DFT results

We ran MACE-MPA-0 (machine-learned potential) on cubic O6Pb2TaZr (space group Fm-3m, cubic) and found that its modulus of rigidity (Hill average) is 54.59 GPa, its Hill-averaged Young's modulus is 146.3 GPa, its elastic stiffness coefficient c11 is 253.1 GPa, its elastic stiffness coefficient c12 is 102.1 GPa, its elastic stiffness coefficient c44 is 43.83 GPa and its isotropic Poisson ratio (VRH) is 0.340.
When ZrTiNbN3 (space group P3m1) (+5.4% shear strain between [11-20] and [0001]) is calculated with PBEsol, the mean nearest-neighbour distance is 2.122 Å, the shortest bond length from Ti to its first coordination sphere is 2.074 Å and the maximum first-shell bond length around titanium is 2.210 Å.
When YYbAl2O6 (space group P-3m1) (+2.4% shear strain between [1-100] and [0001]) is calculated with r2SCAN, the CBM effective mass is 0.41 mₑ.
We ran MACE-MPA-0 (machine-learned potential) on cubic BaO6Pb2Sr (space group Fm-3m, cubic) and found that its average volume per atom is 16 Å^3/atom.
We ran PBEsol on InAlPAs (space group Pmm2) (+5.4% shear strain between [100] and [010]) and found that its CBM effective mass is 0.10 mₑ.
When hexagonal CoGaHf (space group P-62m, hexagonal) (ε_biax = -3% in the (10-10) plane) is calculated with PBEsol, the computed VBM–CBM gap is 0.0 eV.
When a sheet of SnSe (+1.5% biaxial strain in its plane) is calculated with PBEsol, the ionisation energy is 4.4 eV.
We ran r2SCAN on trigonal HgPb5S3Te3 (space group P3m1, trigonal) and found that its average volume per atom is 38 Å^3/atom.
When B2 CuZr (ε_biax = -2% in the (111) plane) is calculated with LDA+SOC (remark: doubtful: the average over energy may be far from the value at the Fermi level itself, and can even change the other way), the DOS within ~0.2 eV of EF is 1.332 states/eV per atom.
When Mg3Si2GeSb6 (space group P31m) is calculated with MACE-MPA-0 (machine-learned potential), the min. optical phonon freq. at Γ (imag. as negative) is 14.26 1/cm.
We ran PW91 on W2C (space group Pbcn) (+2.4% uniaxial strain along [001]) and found that its computed VBM–CBM gap is 0.0 eV. As measured, unstrained W2C (orthorhombic, Pbcn) has a band gap of 0 eV (metallic, no gap).
We ran EAM (force field) on Ti2TaNi2Al11 (space group P4mm) and found that its min. optical phonon freq. at Γ (imag. as negative) is 55.89 1/cm.
We ran LAK on trigonal CGeNbSn (space group P3m1, trigonal) and found that its DOS within ~0.2 eV of EF is 0.599 states/eV per atom.
When NaCrO2 (space group C2/m) (-4.5% biaxial strain in the (001) plane, other dimensions held) is calculated with PBEsol, the mean nearest-neighbour distance is 2.030 Å, the shortest bond length from Cr to its first coordination sphere is 1.960 Å and the maximum first-shell bond length around chromium is 1.966 Å.
We ran PBEsol on HfNiSi (space group F-43m) (+1.5% biaxial strain in the (001) plane) and found that its hole conductivity effective mass (directional harmonic mean) is 0.606 mₑ, its energy difference ΔE with respect to the unstrained lattice is 6.773 meV per atom and its half-trace of the in-plane stress tensor (compression negative) is 4.631 GPa.
We ran WC on tetragonal O6Pb2SnTi (space group P4mm, tetragonal) and found that its hole conductivity effective mass (directional harmonic mean) is 0.664 mₑ.
We ran LDA on tetragonal NbO6Pb2Sn (space group P4/mmm, tetragonal) and found that its average volume per atom is 13 Å^3/atom.
When orthorhombic Hf3O8Si (space group Cmmm, orthorhombic) (Pmmm site ordering) is calculated with PBE, the formation enthalpy is -3.3 eV atom⁻¹.
When hexagonal AlInO3 (space group P63/mmc, hexagonal) ((10-10)-plane biaxial strain: +2%, cell clamped out of plane) is calculated with LDA, the CBM effective mass is 0.26 mₑ.
When trigonal HfN3TiZr (space group P3m1, trigonal) is calculated with MS2 (remark: doubtful: the k-mesh, or the interpolation on it, may be too coarse), the DOS within ~0.2 eV of EF is 0.336 states/eV per atom.
When Ag3AsS3 (space group R3c) (-3.6% biaxial strain in the (0001) plane) is calculated with TPSS, the hole conductivity effective mass (directional harmonic mean) is 0.562 mₑ.
We ran PBE on Ba2FeTaO6 (space group P4/mmm) (remark: not the ground state) and found that its average volume per atom is 14 Å^3/atom.
When orthorhombic Al10Fe2Y (space group Cmcm, orthorhombic) is calculated with PBE, the a-axis lattice constant is 8.934 Å, the b-axis lattice constant is 10.13 Å and the lattice parameter c is 8.978 Å. In experiments on it, a = 8.965, b = 10.158, c = 9.011 Å (295 K, diffraction, on the paper's own axes).
We ran r2SCAN on a two-dimensional crystal of ordered MoS0.5Se1.5 and found that its computed VBM–CBM gap is 1.7 eV.